Calculated properties

Crystal, Symmetry, Case, Theory, Remark, Result, measured
Y6As3TeS2, C2/m, "neutral As vacancy (site 2 of 2), periodic cell with 36 atoms", HISS, -, density of states within about 0.4 eV of the Fermi level 0.312 states/eV per atom, -
Hf3AuCu2Zn3, P31m, "neutral Zn vacancy, 27-atom cell", DFT-HSE06, -, density of states within about 0.4 eV of the Fermi level 0.534 states/eV per atom, -
Mg9LaRh3, P-1, "neutral Rh-on-Mg antisite (next to 8 Mg and 2 Rh), 26-atom cell", r2SCAN+SOC, -, density of states within about 0.4 eV of the Fermi level 0.629 states/eV per atom, -
BaAuGa, P213, "neutral Ga vacancy, periodic cell with 24 atoms", DFT-r2SCAN, -, density of states within about 0.4 eV of the Fermi level 0.524 states/eV per atom, -
MgZrRh, Pnma, "Pd substituting for Rh, sublattice concentration 1/8", r2SCAN+rVV10, -, density of states within about 0.4 eV of the Fermi level 0.575 states/eV per atom, -
Zr6CoSi2, P31m, -, HISS, -, density of states within about 0.4 eV of the Fermi level 0.781 states/eV per atom, -
CaYAuAg, F-43m, "Zn substituting for Au, 1 in 8", DFT-PBEsol, -, density of states within about 0.4 eV of the Fermi level 0.661 states/eV per atom, -
ScPtNiSn, F-43m, -, HSE12, -, density of states within about 0.4 eV of the Fermi level 0.353 states/eV per atom, -
TiPt6Ga, P4/mmm, "neutral Pt vacancy (next to 4 Ga and 8 Pt), periodic cell with 32 atoms", DFT-PBEsol, -, density of states within about 0.4 eV of the Fermi level 0.483 states/eV per atom, -
Sn2Si6C7Ge, Cm, -, DFT-r2SCAN, -, density of states within about 0.4 eV of the Fermi level 0.060 states/eV per atom, -
vanadium metal, Im-3m, "substitutional Na, sublattice concentration 1/32", DFT-PBEsol, -, density of states within about 0.4 eV of the Fermi level 1.514 states/eV per atom, -
Nb2MoN3, P-6m2, "neutral Mo antisite on the Nb site (site 2 of 3), periodic cell with 48 atoms", DFT-PBEsol, -, density of states within about 0.4 eV of the Fermi level 0.433 states/eV per atom, -
V3Cr3Mn2, Pmmm, -, SOGGA, -, density of states within about 0.4 eV of the Fermi level 0.636 states/eV per atom, -
MgTaNi2, P4/mmm, "Zr substituting for Ta, 1 in 8", DFT-PBEsol, -, density of states within about 0.4 eV of the Fermi level 0.697 states/eV per atom, -
Ta2CN, Cmc21, "neutral C antisite on the N site, periodic cell with 32 atoms", r2SCAN+D3(BJ)-ATM, -, density of states within about 0.4 eV of the Fermi level 0.529 states/eV per atom, -
Hf3AlN, Cmcm, "Cd substituting for Al, sublattice concentration 1/6", DFT-PBEsol, -, density of states within about 0.4 eV of the Fermi level 0.525 states/eV per atom, -
1T-PtSe2, P-3m1, "Mg substituting for Pt, 1 in 9", optB86b-vdW, -, density of states within about 0.4 eV of the Fermi level 0.302 states/eV per atom, -
CuAu-I-type PtMn, -, -, DFT-r2SCAN, -, density of states within about 0.4 eV of the Fermi level 0.383 states/eV per atom; largest spin moment on one atom 3.792 μB, "ordered moment 4.3 μB (powder, for Mn, 295 K, neutron diffraction)"
TiCo2Al5, I4/mmm, -, DFT-HSE06, -, density of states within about 0.4 eV of the Fermi level 0.267 states/eV per atom, -
Ta3V3FeIr, R3, -, BEEF-vdW, -, density of states within about 0.4 eV of the Fermi level 0.828 states/eV per atom; energy of mixing from V6FeIr and Ta6FeIr in the Pm-3 structure 26.65 meV/atom, -
Mg3Rh3In, R-3m, -, TM, -, density of states within about 0.4 eV of the Fermi level 0.309 states/eV per atom, -
Rh5In7, I4mm, "neutral In vacancy (site 2 of 3), periodic cell with 36 atoms", OFR2, -, density of states within about 0.4 eV of the Fermi level 0.609 states/eV per atom, -
Mg11InY16Ga4, I4/mmm, -, rev-vdW-DF2, -, density of states within about 0.4 eV of the Fermi level 0.890 states/eV per atom, -
Rh5CuAl4, P4/mmm, "neutral Al antisite on the Cu site, periodic cell with 40 atoms", DFT-r2SCAN, -, density of states within about 0.4 eV of the Fermi level 0.270 states/eV per atom, -
Fe3Pd2Pt2Ni2, Cm, -, DFT-r2SCAN, -, density of states within about 0.4 eV of the Fermi level 0.674 states/eV per atom; spin polarisation near the Fermi level -61.48 %; largest spin moment on one atom 3.350 μB; energy of mixing from Fe3Pt4Ni2 and Fe3Pd4Ni2 in the C2/m structure -8.319 meV/atom, -
CuBi4Te7, P-3m1, "Ge substituting for Bi (site 2 of 2), 1 in 12", TM, -, density of states within about 0.4 eV of the Fermi level 0.522 states/eV per atom, -
V2GaC MAX phase, -, "Cr substituting for vanadium, sublattice concentration 1/16", HSE12s, -, density of states within about 0.4 eV of the Fermi level 0.441 states/eV per atom, -
C16 Al2Cu, -, -, MS-PBEl, -, density of states within about 0.4 eV of the Fermi level 0.333 states/eV per atom, -
Fe15PdB8, Imm2, -, DFT-HSE06, -, density of states within about 0.4 eV of the Fermi level 0.287 states/eV per atom; spin polarisation near the Fermi level -18.64 %; largest spin moment on one atom 2.925 μB, -
NbWS2Te2, -, 2D sheet, DFT-HSE06, "doubtful: the cells may differ in a second way, such as a distortion that only some of them made, so their differences needn't come from the stated change", density of states within about 0.4 eV of the Fermi level 0.414 states/eV per atom, -
Ti4NiCu, P4/mmm, "Zn substituting for Ni, sublattice concentration 1/4", HISS, -, density of states within about 0.4 eV of the Fermi level 0.457 states/eV per atom, -
Sc4RhZnGa2, R-3m, "neutral Zn antisite on the Ga site, periodic cell with 32 atoms", vdW-DF2, -, density of states within about 0.4 eV of the Fermi level 0.615 states/eV per atom, -